Simulation summary

[vdW-DF-cx] tetragonal LaRu₂Zn₂C in P4/mmm: mean atomic volume = 16 A^3/atom
[PET-OMat-S (machine-learned potential)] tetragonal Zr₃HfCN₃ in P4/mmm: bulk modulus B0 = 238 GPa
[PET-OMAD-S (machine-learned potential)] hexagonal Sc₃Pd₂In₄ in P6̄ (remark: without LO-TO splitting): top zone-centre optical mode = 208 1/cm
[DFT (PBEsol)] Mg2GeS4 in P-3m1, on the lattice of Mg2SiS4: conduction-band effective mass = 0.27 m_e
[MS1] monoclinic W₃VO₈ in Pm, using the Ti₃VO₈ cell parameters: total magnetic moment per atom = 0.1 μB/atom
[DFT (PBEsol)] orthorhombic Ta₃HgN in Cmcm: minimum optical phonon frequency ω_min at the Γ point (imaginary modes negative) = 61.93 1/cm
[WC] monoclinic K₂Cu₃Br₅ in C2/m (remark: doubtful): hole conductivity effective mass (directional harmonic mean) = 1.898 m_e
[LMBJ] rhombohedral KIrS₂ in R3̄m: hole conductivity effective mass (directional harmonic mean) = 1.120 m_e
[DFT (PBEsol)] monoclinic Na₂LiSbS₄ in C2: ρ = 2.665 g/cm³, ⟨dNN⟩ = 2.459 Å, cell parameter a = 8.599 Å, unit-cell parameter b = 26.19 Å, unit cell dimension c = 6.614 Å, conventional unit cell angle β = 130.5 deg
[DFT (r2SCAN)] cubic Cu₇Tl in Fm3̄m: ρ = 10.37 g/cm³, ⟨dNN⟩ = 2.639 Å, cell parameter a = 7.463 Å, mean bond length between the Tl site and its 12 nearest neighbours = 2.639 Å
[HISS] monoclinic UZn₂P₂O₁₀ in C2/m: calculated min. direct gap = 5.176 eV
[DFT (PBEsol)] orthorhombic V₂ZrTaW₄Si₄ in Amm2: mean atomic volume = 15 A^3/atom
[DFT (PBEsol)] tetragonal ordered Ba₀.₅Sr₀.₅Cl₂ in P4/mmm, (110) in-plane biaxial strain of +2.4%: conduction-band effective mass = 0.49 m_e
[SOGGA] orthorhombic tantalum monoboride (TaB) in Cmcm, (001) in-plane biaxial strain of +1%: mean atomic volume = 11 A^3/atom; vs measured: unstrained TaB (Cmcm): volume = 11.21 Å³/atom (diffraction)
[MACE-MPA-0 (machine-learned potential)] rhombohedral TlPrS₂ in R3̄m: Hill-averaged shear modulus GH = 21.48 GPa, Hill-averaged Young's modulus = 54.10 GPa, C11 = 72.44 GPa, C12 = 20.61 GPa, C13 = 22.59 GPa, C33 = 61.70 GPa
[DFT (PBEsol)] CaTl2CdF6 in P4/mmm, at 3 GPa: mean atomic volume = 16 A^3/atom